Calculated properties

1. rock-salt LaAs (#225), pressurized to 1 GPa: DFT-r2SCAN (remark: without LO-TO splitting) highest zone-center phonon frequency 126 cm-1
2. Mg3ZnO4 (#65), under uniaxial strain of -0.8% in the [010] direction: rigid-ion Morse (force field) (remark: without LO-TO splitting) highest zone-center phonon frequency 708 cm-1
3. TaAs (P-6m2): DFT-PBE (remark: without LO-TO splitting) highest zone-center phonon frequency 241 cm-1; vs experiment: TaAs (non-centrosymmetric body-centred tetragonal, I41md): highest zone-centre phonon 260.9 cm⁻¹ (single crystal, 300 K, polarized Raman scattering)
4. sphalerite-type CdSe: DFT-PBEsol (remark: without LO-TO splitting) highest zone-center phonon frequency 167 cm-1; vs experiment: zone-centre TO phonon 169 cm⁻¹ (zincblende, 300 K)
5. PtS2, nanosheet: DFT (LDA) (remark: without LO-TO splitting) highest zone-center phonon frequency 342 cm-1
6. SrZrO3 (#221), lattice fixed to that of SrTiO3: DFT-PBE (remark: without LO-TO splitting) highest zone-center phonon frequency 790 cm-1
7. YZrPt2 (Amm2): SevenNet-0 (machine-learned potential) (remark: without LO-TO splitting) highest zone-center phonon frequency 142 cm-1
8. ScHgGe (#216): DFT-PBE (remark: without LO-TO splitting) highest zone-center phonon frequency 180 cm-1
9. InScO3 (#194), lattice fixed to that of InGaO3: SevenNet-0 (machine-learned potential) (remark: without LO-TO splitting) highest zone-center phonon frequency 721 cm-1
10. B1 ZrN: PET-OMat-S (machine-learned potential) (remark: without LO-TO splitting) highest zone-center phonon frequency 462 cm-1
11. AuIn2 (#164): PET-OMAD-S (machine-learned potential) (remark: without LO-TO splitting) highest zone-center phonon frequency 148 cm-1
12. SiSn (#15), -1% biaxial strain parallel to (001): DFT-PBE (remark: without LO-TO splitting) highest zone-center phonon frequency 464 cm-1